According to PBE, Ge2Au2Te5 (space group P-3m1) (P-3m1 atomic arrangement with 29% mixed pairs) has a theoretical band gap of 0.00 eV. At the revTPSS level, TiMo3 (space group R-3m) shows a theoretical band gap of 0.00 eV. According to r2SCAN, YSc4AlN6 (space group P4mm) (remark: doubtful: so small a gap may close between the k-points) has a theoretical band gap of 0.09 eV. At the PBE+D3(BJ) level, Hf2Zr2SnS10 (space group P-3m1) (ε_biax = -0.75% in the (0001) plane) shows a theoretical band gap of 0.73 eV. According to LDA, titania (space group P42/nmc) (under an applied pressure of 7.5 GPa) has a theoretical band gap of 2.30 eV. As measured, TiO2 (anatase, I41/amd) at ambient pressure has a band gap of 3.2 eV (bulk value). At the HSE06 level, ScGa3O6 (space group Cm) shows a theoretical band gap of 4.56 eV. According to AM05, NaLiI6O16 (space group P-4) has a theoretical band gap of 3.07 eV. According to HSE06@PBE, MgB2ZrO6 (space group R-3) (ε_biax = -1.5% in the (0001) plane) has a theoretical band gap of 6.52 eV. At the PBEsol level, CoNiSi4 (space group C2/m) (ε_biax = -0.8% in the (001) plane) shows a theoretical band gap of 0.00 eV. According to PBE, ordered Ge0.5Si0.5O2 (space group Pnc2) (lattice fixed to that of SnSiO4) has a theoretical band gap of 1.07 eV. According to PBE, rock salt indium monotelluride (ε_biax = -1% in the (001) plane) has a theoretical band gap of 0.00 eV. As measured, unstrained InTe (tetragonal TlSe-type, I4/mcm) has a band gap of 0.4 eV (77 K, scanning tunnelling spectroscopy). At the PBE+D3(BJ) level, B2NP (space group Cm) (+2.4% strain applied along the [001] axis) shows a theoretical band gap of 0.00 eV. According to GW (G0W0@PBEsol), Ga2AlSbAs2 (space group I-4m2) has a theoretical band gap of 1.02 eV. At the HSE06@PBE level, Mg5HgTe6 (space group P3m1) shows a theoretical band gap of 1.70 eV. According to r2SCAN, barium cuprate (space group Cmmm) has a theoretical band gap of 0.00 eV. According to PBE, Cs2PbSnBr6 (space group P4/mmm) (ε_biax = -2.4% in the (110) plane) has a theoretical band gap of 0.88 eV. At the PBE level, ScGa3Al4N8 (space group Pm) shows a theoretical band gap of 3.16 eV. According to HSE06@PBE, bismuth(III) selenide (space group Pnma) (ε_biax = -0.8% in the (010) plane) has a theoretical band gap of 1.30 eV. Measurements on unstrained Bi2Se3 (rhombohedral, R-3m) find a band gap of 0.3 eV (single crystal). At the revTPSS level, cadmium manganite (space group Fddd) shows a theoretical band gap of 0.97 eV. At the HSEsol level, PtS-type platinum monoxide shows a theoretical band gap of 0.90 eV. In experiments on PtO (phase not stated), the band gap is 1.3 eV (anodic passive film on the metal). According to HSE06@PBE, AlGa2P3 (space group I-4m2) (ε_biax = +2% in the (001) plane) has a theoretical band gap of 2.02 eV. According to HSE06@PBE, cubic potassium trifluorozincate (+2% strain applied along the [001] axis) has a theoretical band gap of 6.20 eV. According to PBE0@PBE, ordered GaP0.75As0.25 (space group Amm2) has a theoretical band gap of 2.62 eV. As measured, GaP0.75As0.25 (alloy, F-43m) has a band gap of 2.12 eV (300 K, indirect, single-crystal epitaxial film, optical measurement). At the PBEsol level, Ga2PAs (space group Pmn21) (-2% biaxial strain in the (001) plane) (remark: doubtful: the k-points may have missed a band edge, or a crossing of bands) shows a theoretical band gap of 1.11 eV. Measurements on unstrained Ga2PAs (alloy, F-43m) find a band gap of 2.0 eV (300 K). According to r2SCAN+rVV10, 1T-SnSe2 (space group P-3m1) has a theoretical band gap of 0.89 eV. Experimentally, SnSe2 (P-3m1) has a band gap of 1.0 eV (n-type). According to r2SCAN, TiNbO4 (space group I-4m2) has a theoretical band gap of 0.00 eV. At the HSE06@PBE level, CaCdZnS3 (space group P3m1) shows a theoretical band gap of 2.44 eV. According to PBEsol, InAlN2 (space group P3m1) (+2.25% uniaxial strain along [1-100]) has a theoretical band gap of 0.87 eV. Experimentally, Al0.5In0.5N (alloy, wurtzite, P63mc) has an optical gap of 2.56 eV (film, sputtered on sapphire, degenerate n-type 10^20-10^21 cm-3, Burstein-Moss shifted). At the RPBE level, CsRbPb2I6 (space group P4/mmm) (under an applied pressure of 3 GPa) shows a theoretical band gap of 0.84 eV. At the PBE level, ordered In0.2Al0.8Sb (space group Cm) shows a theoretical band gap of 1.07 eV. According to HSEsol, a 2D sheet of ScTeCl (-1% uniaxial strain along the shortest lattice vector) has a theoretical band gap of 2.95 eV. According to HSE06@PBE, SnPO3 (space group P21/c) has a theoretical band gap of 4.76 eV.